Calculated properties

PN$_{2}$F$_{5}$ [P1, No. 1] was studied in r²SCAN+D3(BJ) (remark: doubtful), where its shear modulus (Hill average) equals 3.01 GPa, its Young's modulus (Hill average) equals 7.72 GPa and its Poisson's ratio (Hill average) equals 0.284.

Lu$_{2}$YF$_{3}$Br$_{6}$ [C2/m, No. 12] (+0.5% [001] uniaxial strain) was studied in HSE06+D3(BJ), where its lowest optical phonon at the zone centre (negative if imaginary) equals 40.45 cm⁻¹.

Ga$_{2}$Au$_{2}$ScBa [P$\bar{3}$m1, No. 164] was studied in r²SCAN+SOC, where its formation energy equals -0.83 eV/atom.

Within r2SCAN, WRh3 [Pm-3m] is found to have a volume of 14.1 Å³/atom. Experimentally, WRh3 (P63/mmc) has a volume of 14.00 Å³/atom (diffraction).

Within rMGGAC, CH4 [C2/c] (at 8 GPa) is found to have a computed band gap of 9.39 eV.

Within rSCAN, SnCdPb$_{2}$Se$_{4}$ [R$\bar{3}$m, No. 166] (remark: doubtful: it includes the strain energy of another functional's geometry) is found to have a formation energy of -0.59 eV/atom.

Within WC, MgAg2Zn [P4/mmm] (remark: doubtful) is found to have a mean Fermi velocity of 12.76 10⁵ m/s.

MnCr$_{2}$ [Cmcm, No. 63] (under biaxial strain of -0.8% in the (010) plane) was studied in CHGNet 0.3.0 (machine-learned potential), where its volume equals 11.4 Å³/atom.